Simulation summary

compound & symmetry & system & method & remark & result & lab value \\
\hline
delta-WN & P-6m2 & +1.5% uniaxial strain along [11-20] & PBE & - & average transverse strain -0.359 % & - \\
InGe2SbS5 & - & two-dimensional (2D) nanosheet & GLLB-SC & - & directionally averaged hole effective mass (harmonic mean) 0.819 m_e & - \\
Cs4MgAs2Cl12 & R-3m & - & PBEsol & - & average volume per atom 28.8 Å³ per atom & - \\
TaHfN2 & P-6m2, No. 187 & - & PBE & - & average volume per atom 11.2 Å³ per atom & - \\
ordered Cd0.5Zn0.5Te & R3m, No. 160 & under 2 GPa & PBE & - & ΔV/V -4.547 % & - \\
InVSe4 & P21/c & spins alternating (001) planes & PBE & - & average DOS within approximately ±0.4 eV of the Fermi level 0.581 states/eV per atom; max. atomic spin moment ms 1.163 μ_B & - \\
VTaSi4 & C2/m & - & SevenNet-0 (machine-learned potential) & without LO-TO splitting & ω_max(Γ) 333 cm^-1 & - \\
antiperovskite AlSc3C & - & - & PBE & - & Voigt–Reuss–Hill shear modulus 83.58 GPa; Hill-averaged Young's modulus 196.4 GPa; c11 220.5 GPa; c12 40.76 GPa; c44 79.62 GPa; Poisson's ratio (Voigt–Reuss–Hill average) 0.175 & - \\
TaBiBa2O6 & P4/mmm, No. 123 & under 5 GPa & r²SCAN & - & average volume per atom 15.3 Å³ per atom & - \\
2H-AlCuO2 & - & - & AM05 & - & average volume per atom 9.9 Å³ per atom & volume 9.99 Å³/atom (diffraction) \\
ordered Ga0.5Al0.5Se0.5S0.5 & P3m1, No. 156 & biaxially strained by -1.2% in the (0001) plane & GW (G0W0@PBE) & - & computed band gap 2.13 eV & - \\
La2SrP2Cl2 & Cc, No. 9 & biaxially strained by -1% in the (001) plane & HSE06@PBE & - & computed Eg^dir 1.891 eV & - \\
HgZn2SeTe2 & P3m1, No. 156 & - & PBEsol & doubtful & c44 17.46 GPa; Poisson's ratio (Voigt–Reuss–Hill average) 0.338; longitudinal acoustic velocity (polycrystalline average) 3.342 km s⁻¹; aggregate shear-wave velocity VS 1.652 km s⁻¹; θD from the mean sound velocity 181.3 K & - \\
VZrTiSi6 & P2, No. 3 & - & LDA & - & average DOS within approximately ±0.2 eV of the Fermi level 0.358 states/eV per atom & - \\
Bi2Sb2Se3Te3 & R3m & +2% uniaxial strain along [1-100] & PBE+D3 & - & computed Eg^dir 0.191 eV & - \\
wurtzite BeTe & - & - & PBEsol & - & static εr 8.4 & - \\
Sn3Zn2HgP6 & P-4m2, No. 115 & biaxially strained by -1.5% in the (001) plane & PET-OMat-S (machine-learned potential) & - & elastic strain energy 3.277 meV atom⁻¹; average in-plane stress (σxx + σyy)/2 (tensile > 0) -1.448 GPa & - \\
Nb2Hf3O10 & I4/mmm, No. 139 & biaxially strained by -1.2% in the (001) plane & r²SCAN & - & (001) out-of-plane strain 0.586 % & - \\
hexagonal close-packed Y & - & +2.4% (0001) biaxial strain, out-of-plane dimension fixed & MEAM (force field) & - & elastic strain energy 12.07 meV atom⁻¹; average in-plane stress (σxx + σyy)/2 (tensile > 0) 2.299 GPa & - \\
In4PAsSb2 & Fmm2 & - & PBE & doubtful: it includes the strain energy of another functional's geometry & energy relative to the I-4 ordering 16.33 meV atom⁻¹ & - \\
Al8Mn4Lu & I4/mmm, No. 139 & - & optB86b-vdW & - & average DOS within approximately ±0.4 eV of the Fermi level 0.662 states/eV per atom & - \\
CuAu-ordered GaAlAs2 & P-4m2 & -1.5% uniaxial strain along [100] & GFN1-xTB (tight binding) & - & elastic strain energy 1.321 meV atom⁻¹; σ_uniaxial (tensile > 0) -1.253 GPa & - \\
In2Te3 & - & two-dimensional (2D) nanosheet & PBE+D3(BJ) & without LO-TO splitting & ω_max(Γ) 144 cm^-1 & - \\
TaFeSr2O6 & P4/mmm, No. 123 & - & PBEsol & - & average DOS within approximately ±0.2 eV of the Fermi level 0.268 states/eV per atom; spin polarisation of the electronic states near the Fermi level -46.22 %; max. atomic spin moment ms 3.031 μ_B & - \\